First-principles data

crystal	symmetry	system	measured	method	remark	result
HfOCl2	Immm	-	-	HSE06	-	theoretical Eg (direct) 3.95 eV
ScCr(BO3)2	#148	-	-	r2SCAN	-	atomic volume 9.3 Å³ per atom
GdAu3O6	#15	-	-	HSE06, on the structure from HSEsol, of the electrons alone, at long wavelengths	-	refractive index n (HSE06) 2.354; HSE06-calculated refractive-index anisotropy Δn 0.252
Nb4NiGe	I422	-	-	r2SCAN	-	rigidity modulus 100 GPa; Young's modulus (Y) 256 GPa
V2Si4O11	#1	temperature: 300	-	r2SCAN+U	-	four-phonon scattering fraction for heat-carrying modes at 300 K from the Boltzmann transport equation with r2SCAN+U 16.8 %; MFP above which phonons contribute half of κL at 300 K from the Boltzmann transport equation with r²SCAN+U 28.8 nm
YZr4N4	#87	-	-	r2SCAN+rVV10	-	bulk modulus B 203 GPa
Sr3Pd2Cu4As6	#119	-	-	r2SCAN	-	density 6.80 g/cc; energy relative to competing phases 16 meV/atom; energy of cohesion 3.77 eV per atom; N(EF) 0.24 per eV per atom
Ba3Ti3O6(BO3)2	P-62m	-	-	r2SCAN	-	theoretical Eg (direct) 3.00 eV
Ba7Ni2O9	#225	-	-	r2SCAN+U	-	atomic volume 18.9 Å³ per atom
KAgTe(0001) slab	#194	-	-	r2SCAN+rVV10	-	E_surf 0.45 J m⁻²
LiAl4	#65	-	-	r2SCAN	-	bulk modulus B 73 GPa
Ca2Mg2(CN2)N2	#194	-	-	HSE06	-	εs 11.2
RuAsTe	#14	-	-	r2SCAN+rVV10	-	bulk modulus B 136 GPa
Bi2Te3	#164	-	Bi2Te3 (R-3m): volume 33.95 Å³/atom (diffraction)	r2SCAN+rVV10	-	atomic volume 35.7 Å³ per atom
Ti3O4F	#63	-	-	PBEsol	the magnetic order is undecided	net magnetization 0.00 Bohr magnetons per atom
Zn(OH)2·H2O	#146	-	-	r2SCAN	-	rigidity modulus 9 GPa; Young's modulus (Y) 24 GPa